DFT results

Task: estimate the HSE06@PBE result for Cs2AgYCl6 [Fm-3m, No. 225].
Answer: computed band gap Eg 5.5 eV

Task: estimate the r2SCANh result for Ba3HfTi2O9 [P4mm, No. 99] (uniaxial strain ∥ [001]: -1%).
Answer: computed band gap Eg 3.0 eV

Q: What does HSE06@PBE give for GaAlO3 [R3]?
A: The computed band gap Eg is 5.3 eV.
Measurements on GaAlO3 (alloy, R-3c) find a band gap of 6.45 eV (film, XPS energy-loss onset).

Task: estimate the DFT-PBE result for Li2TaNbO6 [R3] (+1.5% biaxial strain in the (0001) plane).
Answer: computed band gap Eg 3.5 eV

Q: What does DFT-PBEsol give for Pb2AlTaO6 [Fm-3m, No. 225] (lattice fixed to that of Ba2AlTaO6)?
A: The computed band gap Eg is 2.6 eV.

Task: estimate the HSE06@PBE result for a sheet of PtTe2.
Answer: computed band gap Eg 1.0 eV

Task: estimate the SCAN result for Ga6NP3Sb2 [P3m1, No. 156] (lattice fixed to that of Al6NP3Sb2).
Answer: computed band gap Eg 0.0 eV

Q: What does rSCAN give for AuGaNBr [R3m, No. 160]?
A: The computed band gap Eg is 0.0 eV.

Task: estimate the WC result for TiW [Cmmm, No. 65] (uniaxial strain ∥ [010]: -3%).
Answer: computed band gap Eg 0.0 eV

Q: What does optB88-vdW give for InGaAlAs3 [Imm2, No. 44] (+1.5% (100) biaxial strain) (remark: doubtful: the gap is so narrow that the bands may be crossed or inverted)?
A: The computed band gap Eg is 0.1 eV.

Task: estimate the HSE06+D3(BJ) result for SbP4TaO10 [Pc, No. 7] (-1% (010) biaxial strain).
Answer: computed band gap Eg 2.6 eV

Q: What does GFN1-xTB (tight binding) give for a 2D sheet of ordered MoS1.5Se0.5?
A: The computed band gap Eg is 1.3 eV.